[r²SCAN+rVV10] Ag1 K2 Nb1 S4 (Fddd, No. 70): formation energy per atom = -1.17 eV atom⁻¹
[r²SCAN+U] delafossite AgFeO₂ (R3̄m, No. 166): formation energy per atom = -1.17 eV atom⁻¹
[r²SCAN] Tl2Cu2SnS4 (Ibam): formation energy per atom = -0.41 eV atom⁻¹
[r²SCAN+rVV10] Be5Te3Se2 (I-4m2): formation energy per atom = -0.62 eV atom⁻¹
[r²SCAN+rVV10] Ba5 Cd2 O2 Sb4 (C2/m, No. 12): formation energy per atom = -1.56 eV atom⁻¹
[r²SCAN] Ir1 La1 O3 (Pnma, No. 62): formation energy per atom = -2.23 eV atom⁻¹
[PBE0] γ-Ca₂GeO₄: formation energy per atom = -2.67 eV atom⁻¹
[r²SCAN] Ni2In3 (P-3m1): formation energy per atom = -0.22 eV atom⁻¹ [measured: formation enthalpy -103.6 kJ/mol (298.15 K, experimental value quoted from Schmid)]
[r²SCAN] C1 Ge1 Zr3 (Cmcm, No. 63): formation energy per atom = -0.91 eV atom⁻¹
[r²SCAN] LuInO3 (P63cm): formation energy per atom = -2.82 eV atom⁻¹
[r²SCAN+U] Mg2 Mn1 O6 W1 (R3, No. 146): formation energy per atom = -2.54 eV atom⁻¹
[r²SCAN] NiTeO4 (P21/c): formation energy per atom = -1.12 eV atom⁻¹